DFT-HSE06 predicts that GaLiSi2O6 (space group C222, orthorhombic) has a calculated E_gap of 6.37 eV.
DFT-r2SCAN gives GaNiTa (space group F-43m, cubic) (biaxial ε∥ = -2%, (001) plane) a V/N of 15.1 Å^3/atom.
DFT (LDA) gives Cr2Ti (space group Fd-3m, cubic) a lowest zone-center optical phonon frequency (negative if imaginary) of 237.6 cm^-1.
MACE-MPA-0 (machine-learned potential) gives Sc2GeSe (space group R-3m, rhombohedral) (remark: without LO-TO splitting) a top zone-centre optical mode of 224 cm^-1.
DFT-PBEsol gives PbSi2Ge2 (space group Cm) a near-Fermi-level density of states (DOS, window half-width ≈ 0.2 eV) of 0.099 states/eV per atom.
DFT-r2SCAN predicts that Ir4YSr (space group F-43m, cubic) (in the CaYIr4 lattice) (remark: doubtful) has an electron-phonon resistivity at 300 K of 140.5 μΩ-cm.
r2SCAN+rVV10 predicts that Pb3CdSSe3 (space group Imm2) (+1% biaxial strain in the (001) plane, other dimensions held) has a nearest-neighbor distance averaged over all atoms of 2.775 angstrom, a distance from lead to the closest atom in its first coordination shell of 2.685 angstrom and a longest Pb–neighbour distance in the first coordination sphere of 3.064 angstrom.
PBEsol+SOC predicts that Fe2La (space group Fd-3m, cubic) has a near-Fermi-level density of states (DOS, window half-width ≈ 0.2 eV) of 1.123 states/eV per atom, a largest local magnetic moment (spin contribution) of 1.895 μB and a largest orbital moment magnitude on any atom of 0.049 μB.
DFT (LDA) predicts that lime (CaO) has a V/N of 13.1 Å^3/atom. In experiments on CaO (Fm-3m), the volume is 13.94 Å³/atom (298 K, diffraction).
DFT-HSE06 gives Ni2TaAl3 (space group Cmmm) a K0 of 161 GPa.
rSCAN gives Ag3Cd (space group P-6m2, hexagonal) a near-Fermi-level density of states (DOS, window half-width ≈ 0.2 eV) of 0.276 states/eV per atom.
DFT-HSE06 predicts that ordered ZnGa0.5Al0.5 (space group C2/m, monoclinic) has a formation energy of 0.04 eV/atom.
DFT-HSE06 gives CdLi2GeS2Te2 (space group Fmm2, orthorhombic) a formation energy of -0.75 eV/atom.
LC-ωPBE gives SnSi2Ge3 (space group Cm) (+2% biaxial strain in the (001) plane) a calculated E_gap of 4.66 eV.
DFT-PBEsol predicts that L12 PbPt3 has a V/N of 16.8 Å^3/atom. Experiment gives it a volume of 16.71 Å³/atom (diffraction).
DFT-PBEsol predicts that InScY2N4 (space group Pmm2, orthorhombic) (uniaxial strain ε = -1.2% along [001]) has a calculated Eg (direct) of 0.698 eV.
WC predicts that K2MgSnTe4 (space group I-42m) has a formation energy of -0.73 eV/atom.
DFT-HSE06 predicts that Ag2NaKC4N4 (space group P2/m, monoclinic) (at p = 8 GPa) (remark: without LO-TO splitting) has a top zone-centre optical mode of 2275 cm^-1.
PBEsol+DMFT predicts that V2Ba2Se2OF2 (space group I4/mmm, tetragonal) (remark: not the ground state) has a largest persistent d-electron local moment in the paramagnet of 2.908 μB and a largest instantaneous d-shell magnetic moment of 3.010 μB.
GFN1-xTB (tight binding) gives ordered Ge0.125Si0.875 (space group Pmm2, orthorhombic) (uniaxial strain ε = +3% along [001]) a calculated Eg (direct) of 0.619 eV.
DFT-HSE06 gives Zn2RuLa3 (space group P4/mmm, tetragonal) (biaxial ε∥ = -2.4%, (001) plane) a V/N of 24.9 Å^3/atom.
DFT-HSE06 predicts that GaAuSe2 (space group I-42d, tetragonal) has a formation energy of -0.42 eV/atom.
PET-OMAD-S (machine-learned potential) predicts that ScGaN2 (space group P2/m) (+1.2% biaxial strain in the (100) plane) (remark: without LO-TO splitting) has a top zone-centre optical mode of 692 cm^-1.
DFT-HSE06 gives AgPdTi2 (space group Fm-3m, cubic) a V/N of 16.9 Å^3/atom.
DFT-PBEsol gives BaCa2Si6 (space group R-3) a K0 of 62 GPa.
DFT-r2SCAN gives SbB3N4 (space group P-4m2, tetragonal) (remark: doubtful) a formation energy of -0.39 eV/atom.
DFT-PBEsol predicts that BAl3P2As2 (space group Pmm2, orthorhombic) has a V/N of 19.2 Å^3/atom.
DFT-PBEsol predicts that TiHgCu2S4 (space group I-42m, tetragonal) has a calculated Eg (direct) of 0.447 eV.
HSEsol gives ZnGa3Ge4 (space group Imm2) a near-Fermi-level density of states (DOS, window half-width ≈ 0.2 eV) of 0.304 states/eV per atom.
DFT-PBEsol gives MgLaAgAu (space group R3m) a formation energy of -0.51 eV/atom.
DFT-PBEsol predicts that NiCaBa (space group P21/m, monoclinic) has a shear modulus (VRH average) of 7.44 GPa, an aggregate Young's modulus Y (VRH) of 19.59 GPa, a Poisson's ratio (Voigt–Reuss–Hill average) of 0.317, a longitudinal wave velocity of the polycrystalline aggregate of 2.647 km/s, a vt (polycrystal) of 1.369 km/s and a θD^el of 142.3 K.
DFT-PBEsol gives Rb4Pd2Se3S (space group Cm) a K0 of 31 GPa.